Simulation summary

Compound  Symmetry  Functional  Remark  Result  observed
KSnH3  Cm  DD-RSH-CAM with spin-orbit coupling  -  calculated band gap 3.7 eV  -
hexagonal Zn2Pt3O8  P63mc  DFT (r2SCAN)  -  calculated band gap 1.4 eV  -
NaTl2ScBr6  Fm-3m  r2SCAN, averaged at 300 K  -  mean hole mass 1.593 mₑ  -
BaAg2SiSe4  I222  DD-r2SCANH with spin-orbit coupling  -  calculated band gap 1.6 eV  BaAg2SiSe4 (tetragonal, I-42m): band gap 1.83 eV
rhombohedral barium titanium oxide  -  hybrid DFT (HSE06)  -  volume 13 Å³ per atom  volume 12.84 Å³/atom (diffraction)
ZrCl  R-3m  r2SCAN+rVV10  -  density 4.66 g/cm³; energy above competing phases -57 meV/atom; cohesive energy 5.23 eV/atom; states at Fermi level 0.23 per eV per atom  -
rhombohedral BaSrNH  R3m  r2SCAN+rVV10  -  density 4.66 g/cm³; energy above competing phases 11 meV/atom; cohesive energy 3.59 eV/atom  -
hexagonal KSrAs  P63/mmc  hybrid DFT (HSE06)  -  volume 30 Å³ per atom  -
orthorhombic Sr2PtZnGe2  Pmmn  r2SCAN+rVV10  -  largest atomic moment 0.11 μB; magnetisation 0.04 T; size of the spin polarisation at Fermi level 40 %  -
AlCl3O3  P63/m  r2SCAN+D4  -  density 2.20 g/cm³; energy above competing phases 270 meV/atom  -
Ba5Se3Cl4  R-3m  r2SCAN+rVV10  -  lowest optical vibration 34 cm⁻¹; top vibration frequency 205 cm⁻¹  -
tetragonal TbRu2P2  I4/mmm  DFT (r2SCAN)  -  volume 16 Å³ per atom  -
LiSmS2  R-3m  the free ion's multiplets  -  free f ion's effective moment at 300 K 1.6 μB  -
TlCuSe  Pnma  r2SCAN+rVV10  -  calculated band gap 0.4 eV  TlCuSe (P4/nmm): band gap 0.56 eV (polycrystal, doped, Arrhenius fit of Hall carrier density)
trigonal Al2Zr3Te8Cl2  P-3m1  r2SCAN+D4  -  calculated band gap 0.0 eV  -
rhombohedral Li2Si  R-3m  r2SCAN+rVV10  -  density 1.39 g/cm³; energy above competing phases 39 meV/atom; cohesive energy 2.92 eV/atom; states at Fermi level 0.17 per eV per atom  Li2Si (C2/m): density 1.364 g/cm³
monoclinic Ba[BO(OH)2]2  C2/m  r2SCAN, of the electrons alone, at long wavelengths  -  refractive index 1.572; birefringence 0.151  -
trigonal SnCl3  P31c  r2SCAN+rVV10  with a line 84% as strong at 318 cm⁻¹  strongest Raman line between 150 and 450 cm⁻¹ 283 cm⁻¹  -
KCaI3  R3c  G0W0@r2SCAN (with r2SCAN's spin-orbit coupling added)  -  calculated least direct gap by G0W0 with spin-orbit coupling 6.27 eV; calculated excess of the least direct gap over the band gap by G0W0 with spin-orbit coupling 0.00 eV  -
tetragonal LaHoO2Te  P4/mmm  DFT-PBEsol  4f moments left out  magnetic moment 0.0 μB per atom  -
mohite (dicopper tin trisulfide)  -  r2SCAN+rVV10  -  density 4.80 g/cm³; energy above competing phases 21 meV/atom; cohesive energy 3.92 eV/atom  density 4.708 g/cm³ (monoclinic, single crystal, X-ray density)
MgPd2Sn  P63/mmc  r2SCAN, from the optical spectrum  -  plasma energy of the free electrons 6.95 eV  -
rhombohedral AgBiS2 (silver bismuth disulfide)  R-3m  hybrid DFT (HSE06)  -  volume 22 Å³ per atom  AgBiS2 (P-3m1): volume 22.79 Å³/atom (diffraction)
Sr2BiSbO6  R-3  DD-r2SCANH with spin-orbit coupling  -  excess of the least direct gap over the band gap by DD-r2SCANH 0.76 eV  -